| Compound | Symmetry | Method | Average volume per atom [A^3/atom] | lab value |
|---|---|---|---|---|
| BeIn2Se4 | I-42m, No. 121 | r2SCAN | 26.1 | - |
| Gd3AsS2 | P-3m1, No. 164 | r²SCAN+rVV10 | 22.8 | - |
| AgPdO2 | Pmmm | r2SCAN | 13.6 | - |
| AgHg2AlSe4 | I-42m | r2SCAN | 27.0 | - |
| Mg2TeSe | R3m | r²SCAN+rVV10 | 29.6 | - |
| pyrophanite (MnTiO3) | - | r²SCAN0 | 10.7 | volume 10.89 Å³/atom (diffraction) |
| Ir3Se8 | R-3, No. 148 | r2SCAN | 19.8 | - |
| Y6Co2In | Immm, No. 71 | PBEsol | 24.3 | - |